Computed values

| Crystal | Symmetry | Case | Method | Remark | Cell volume per atom [A^3/atom] | observed |
|---|---|---|---|---|---|---|
| Mg | Im-3m | - | PET-OMat-S (machine-learned potential) | - | 23 | Mg (P63/mmc): volume = 23.79 Å³/atom (diffraction) |
| orthorhombic ordered In0.75Ga0.25P | Pmmm | - | PET-MAD-S 1.6 (machine-learned potential) | - | 20 | - |
| Co2PdNi | R-3m | -3% biaxial strain in the (0001) plane | DFT (PBEsol) | - | 11 | - |
| monoclinic NbO5V | Cm | - | optB88-vdW | - | 13 | - |
| tetragonal ordered MgS0.5Te0.5 | P4/mmm | at 2 GPa | DFT (r2SCAN) | - | 21 | - |
| tetragonal PbTiO3 | P4mm | -1.2% biaxial strain in the (001) plane | DFT (PBE) | doubtful: it relaxed to a cell whose proportions differ from the given one's by over 8% | 14 | unstrained PbTiO3 (P4mm): volume = 12.62 Å³/atom (298 K, diffraction) |
| trigonal Al2As7Ga6N | P3m1 | - | GFN1-xTB (tight binding) | - | 22 | - |
| cubic B6Ni21Tm2 | Fm-3m | - | DFT (PBE) | - | 10 | volume = 10.36 Å³/atom (diffraction) |
| IrCoGeSi | P21 | -1% uniaxial strain along [001] | PET-OMat-S (machine-learned potential) | - | 13 | - |
| orthorhombic ordered Hf0.25Zr0.75O2 | Pmm2 | +2% biaxial strain in the (010) plane | PET-OMat-S (machine-learned potential) | - | 12 | - |
| cubic aluminum (Al) | Im-3m | - | DFT (r2SCAN) | - | 16 | Al (Fm-3m): volume = 16.41 Å³/atom (diffraction) |
| B2 nickel monoaluminide | Pm-3m | -0.5% biaxial strain in the (001) plane | DFT (PBE) | - | 12 | unstrained NiAl (Pm-3m): volume = 11.96 Å³/atom (diffraction) |
| tetragonal Ni3PdPt2Si6 | P4mm | - | SevenNet-l3i5 (machine-learned potential) | - | 13 | - |
| monoclinic Mo2Te8TiV | Pm | - | PBE+D3(BJ) | - | 24 | - |
| rhombohedral BiFe2O6Ru | R3 | - | PET-OMat-S (machine-learned potential) | - | 12 | - |
| wurtzite gallium arsenide | P63mc | -1.5% biaxial strain in the (0001) plane | DFT (PBE) | - | 23 | unstrained GaAs (F-43m): volume = 22.59 Å³/atom (diffraction) |
| C15 CaPd2 | - | at 4.5 GPa | DFT (PBE) | - | 19 | - |
| trigonal CaMg2Sb2 | P-3m1 | -0.5% uniaxial strain along [11-20] | DFT (PBE) | - | 29 | unstrained CaMg2Sb2 (P-3m1): volume = 28.51 Å³/atom (diffraction) |
| tetragonal NbO8Zr3 | I4/mmm | at 1.5 GPa | DFT (r2SCAN) | - | 11 | - |
| bcc indium | - | - | PET-OMat-S (machine-learned potential) | - | 28 | In (I4/mmm): volume = 26.14 Å³/atom (diffraction) |
| tetragonal ordered Sn0.5Ge0.5 | I-4m2 | - | DFT (LDA) | - | 22 | - |
| cubic europium telluride (EuTe) | Fm-3m | - | PET-OMat-S (machine-learned potential) | - | 35 | volume = 35.68 Å³/atom (diffraction) |
| SnGeS2Te2 | Pm | - | PBE+D3(BJ) | - | 25 | - |
| B11 CuTi | - | - | MACE-MPA-0 (machine-learned potential) | - | 14 | volume = 14.22 Å³/atom (diffraction) |
| rock-salt lead selenide | - | +0.8% uniaxial strain along [110] | DFT (LDA) | - | 27 | unstrained PbSe (Fm-3m): volume = 28.45 Å³/atom (120 K, diffraction) |
| monoclinic Cr9Na2O19 | C2/m | - | PBE+U | - | 11 | - |
| trigonal tellurium | - | at 4.5 GPa | r2SCAN+rVV10 | - | 30 | Te (P3221) at ambient pressure: volume = 33.77 Å³/atom (diffraction) |
| rhombohedral C7Si6Sn | R3m | +3% uniaxial strain along [1-100] | PET-OMat-S (machine-learned potential) | - | 12 | - |
| monoclinic Cs2HfS3 | P21/m | -2.25% uniaxial strain along [001] | SevenNet-l3i5 (machine-learned potential) | - | 30 | - |
| NbReTe4 | P-6m2 | - | rev-vdW-DF2 | - | 26 | - |
| orthorhombic tridymite (SiO2) | C2221 | -1.5% uniaxial strain along [010] | DFT (PBE) | - | 16 | unstrained SiO2 (C2221): volume = 15.08 Å³/atom (diffraction) |
| orthorhombic MnP4Rb7 | Pmn21 | - | DFT (PBE) | - | 35 | - |